According to r²SCAN, the (010) surface of Mn2ZnN [Cmcm] has a surface formation energy of 1.29 J m-2.
According to DD-r2SCANH with spin-orbit coupling, Ag₂MgSiTe₄ [I-42m] has a calculated VBM–CBM gap of 1.43 eV.
At the HSE06 level, K₂Ti₄O₉ [C2/m] shows a net spin moment of 0.00 μB per atom.
According to r2SCAN+rVV10, InSb₃Se₆ [P2₁/m] has a formation enthalpy of -0.38 eV/atom.
According to r²SCAN, MgMnN₂ [Pnma] has a K_0 of 156 GPa.
According to r²SCAN, Fe₄Ni₁₅Zn [P4/mmm] has a r2SCAN saturation magnetization μ_0M_s of 1.20 T, a self-consistent anisotropy field B_a at the r2SCAN level of -0.45 T, an upper bound on (BH)_max from self-consistent r2SCAN of 0 kJ/m³ and a magnetic hardness parameter κ (self-consistent r2SCAN) of 0.00.
According to r2SCAN+DMFT at 600 K with a fixed double counting, MnFeGa [P6₃/mmc] (double counting: fixed, bands: r2scan, kelvin: 600) has a share of the density of states projected onto magnetic ions at the poorer gap edge in dynamical mean-field theory (0 if there is no gap or a wide band sets it) of 0.00 %.
According to r²SCAN, the (100) facet of BaCaSn [Pnma] has a surface formation energy of 0.57 J m-2.
According to r2SCAN+U, Cu5O2(AsO4)2 [P-1] has a ρ_calc of 5.13 g/cm^3 and an energy relative to the most stable decomposition products of 14 meV atom⁻¹.
According to r²SCAN, Y₄ZnSe₃ [I4/mmm] has a net spin moment of 0.00 μB per atom.
According to r²SCAN, CaNi₅ [P6/mmm] has a shear modulus of 72 GPa and a Young's modulus of 184 GPa.
According to r²SCAN, α-Zr [P63/mmc] has a ρ_calc of 6.45 g/cm^3, an atomisation energy per atom of 5.68 eV/atom and a DOS at E_F of 0.764 per eV per atom. When it is measured, the density is 6.51 g/cm³ (hcp, 293 K) and the cohesive energy is 6.32 eV per atom (standard sublimation enthalpy).
According to PBEsol+DMFT at 600 K, ramsdellite MnO2 [Pnma] has a share of the density of states projected onto magnetic ions at the poorer gap edge in dynamical mean-field theory (0 if there is no gap or a wide band sets it) of 63 % and a mean persistent Mn moment (DMFT) of 2.92 μ_B.
According to r²SCAN, the (111) facet of Hf₂Zn₃ [Cmcm] has a surface formation energy of 1.75 J m-2.
At the r²SCAN level, the (012) facet of Pt₁₁In₅ [P2/m] shows a workfunction of 4.85 eV.
At the r²SCAN level, tetragonal CsN₃ [I4/mcm] shows a K_0 of 18 GPa. As measured, it has a bulk modulus of 18 GPa (powder, 295 K, synchrotron XRD in a diamond anvil cell).
According to r²SCAN, PdBi [P6₃/mmc] has a K_0 of 100 GPa.
At the r2SCAN+U level, Cu₃VO₆ [Cmc2₁] shows a ρ_calc of 4.47 g/cm^3 and an energy relative to the most stable decomposition products of 87 meV atom⁻¹.
According to r2SCAN+U, PrYO₃ [Pnma] has a shear modulus of 66 GPa and a Young's modulus of 172 GPa.
At the r2SCAN+D4 level, PuBr₂Cl₂ [Cmmm] shows a formation enthalpy of -1.81 eV/atom.
At the r²SCAN level, the (100) surface of BaCaCoN2 [C2/m] shows a surface formation energy of 0.62 J m-2.
At the r2SCAN+DMFT at 600 K with a fixed double counting, paramagnetic level, Zr2Fe3Al [P63/mmc] (double counting: fixed, kelvin: 600) shows a DMFT bandgap E_g in the PM phase of 0.0 eV.
At the r²SCAN level, Ir5Sn7 [I4mm] shows a K_0 of 156 GPa.
At the r²SCAN level, Zr2Ru5Si3 [Cmc21] shows a formation enthalpy of -0.74 eV/atom.